DFT results

With PBE, we obtain for Ge4Si (Imma) (-2% biaxial strain in the (010) plane) an E_strain of 9.288 meV atom⁻¹ and a mean in-plane stress (negative in compression) of -3.272 GPa.

Calculations on PdGe (Pmma) with PBEsol+SOC yield a calculated energy band gap of 0.00 eV.

Calculations on Se2SiO6 (P21/c) with r²SCAN yield a calculated minimum direct band gap of 4.800 eV.

Calculations on Cd2P2O7 (C2/m) with PBEsol yield an effective mass of electrons of 0.39 m_0.

Calculations on Co10As4P (R-3m) with PBE yield a largest local magnetic moment (spin contribution) of 0.000 Bohr magnetons.

With r²SCAN, we obtain for Al4P2AsSb (P-42m) a density of 3.289 g/cm³, a mean nearest-neighbor separation of 2.441 Å, a unit cell dimension a of 5.696 Å, a c of 5.704 Å and a ⟨dNN⟩ (Al site, 4-fold coordination) of 2.470 Å.

With PET-MAD-S 1.6 (machine-learned potential), we obtain for In2Ga5As7 (P1) (remark: without LO-TO splitting) a highest phonon wavenumber at q = 0 (without LO–TO splitting) of 254 cm^-1.

Calculations on Ni3In5Sn3Sb (Amm2) with PBEsol yield a density of electronic states g(E) within roughly 0.4 eV on either side of the Fermi level of 0.433 states/eV per atom.

With PBE+D3(BJ), we obtain for InSbSe2Te (R3m) ((0001) in-plane biaxial strain of +1%) a lowest ω_opt(Γ) (< 0 if imaginary) of 45.07 cm^-1.

Calculations on an atomically thin sheet of As2Te3 (biaxially strained in plane by +1.2%) with PBE yield an effective mass of electrons of 0.10 m_0.

With PBEsol, we obtain for AlGa3N4 (P3m1) (-2.25% uniaxial strain along [11-20]) a harmonic mean of the directional hole effective masses of 0.507 m_0, an E_strain of 5.391 meV atom⁻¹ and a σ (uniaxial, tension positive) of -6.928 GPa.

Calculations on La2MnAlO6 (P4/mmm) with PBE yield a density of 6.548 g/cm³, a mean nearest-neighbor separation of 2.078 Å, a unit cell dimension a of 3.876 Å, a c of 7.693 Å and a ⟨dNN⟩ (Mn site, 6-fold coordination) of 1.948 Å.

Calculations on ScInGaBN4 (P2/m) with PBEsol (remark: without LO-TO splitting) yield a highest phonon wavenumber at q = 0 (without LO–TO splitting) of 1628 cm^-1.

With GFN1-xTB (tight binding), we obtain for ZrWSe5 (I4mm) a density of electronic states g(E) within roughly 0.2 eV on either side of the Fermi level of 0.522 states/eV per atom.

Calculations on Ag2AlGaS4 (I-4) with PET-OMAD-S+D3(BJ) (machine-learned potential) yield a ΔHf of -0.68 eV per atom.

Calculations on Al4Se3S (P3m1) (+3% biaxial strain in the (0001) plane) with LDA yield an effective mass of electrons of 0.67 m_0.

Calculations on Mo5Ag2 (Fmmm) (-1.5% biaxial strain in the (001) plane) with PET-OMat-S (machine-learned potential) yield an atomic volume of 16.0 Å³ per atom.

With PET-OMat-S (machine-learned potential), we obtain for RbGeBrI2 (Cm) (uniaxial [001] strain of +3.6%, laterally clamped) an E_strain of 1.958 meV atom⁻¹ and a σ (uniaxial, tension positive) of 0.368 GPa.

With MACE-MPA-0 (machine-learned potential), we obtain for AuBiOSe (R3m) a lowest ω_opt(Γ) (< 0 if imaginary) of 23.40 cm^-1.

Calculations on an atomically thin sheet of LiCuBr2 (uniaxial ΔL/L0 = +0.5% along the in-plane direction orthogonal to a shortest lattice vector) with PBE yield an E_strain of 0.033 meV atom⁻¹ and a 2D uniaxial stress σ (positive in tension) of 0.079 N/m.

With r²SCAN, we obtain for Nd2CuO4 (I4/mmm) (+1.5% biaxial (001) strain at constant perpendicular cell length) a net magnetization of 0.82 μB per atom.

Calculations on CsSn (Cmcm) (in the unit cell of CsGe) with PBEsol yield a density of electronic states g(E) within roughly 0.2 eV on either side of the Fermi level of 0.408 states/eV per atom.

With MACE-MPA-0+D3(BJ) (machine-learned potential), we obtain for Ga2TeSe (P3m1) an atomic volume of 26.9 Å³ per atom.

Calculations on CdSnO2 (P4mm) with r²SCAN+D3(BJ) yield a ΔHf of -1.15 eV per atom.

Calculations on an atomically thin sheet of GeC (uniaxially strained by +1.6% along a shortest lattice vector, transverse dimensions unchanged) with revPBE+D3(BJ) yield a CBM depth below vacuum of 2.63 eV.

Calculations on NbN (I41md) (-1.5% biaxial strain in the (001) plane) with PBE0@PBE yield a calculated minimum direct band gap of 1.931 eV.

With PBE, we obtain for an atomically thin sheet of TaSSe (remark: doubtful) a vacuum work function of 5.04 eV.

With PBEsol, we obtain for Fe5Co6Pt2Cu (P4mm) a density of 11.15 g/cm³, a mean nearest-neighbor separation of 2.430 Å, a unit cell dimension a of 2.799 Å and a ⟨dNN⟩ (Cu site, 13-fold coordination) of 2.640 Å.

Calculations on Mo4S7Se (Cm) with r²SCAN+D3(BJ) (remark: doubtful) yield an effective mass of electrons of 0.64 m_0.

Calculations on ScAlO3 perovskite (Pnma) (-0.75% biaxial strain in the (010) plane) with PET-OMat-S (machine-learned potential) yield an atomic volume of 9.5 Å³ per atom. Measurements on unstrained ScAlO3 (Pnma) find a volume of 9.30 Å³/atom (293 K, diffraction).

With WC, we obtain for BaSrHf2O6 (Amm2) an effective mass of electrons of 0.45 m_0.

Calculations on Ti8Si5Ge3 (Pm) (+2% biaxial strain in the (001) plane) with LDA yield a density of electronic states g(E) within roughly 0.4 eV on either side of the Fermi level of 0.628 states/eV per atom.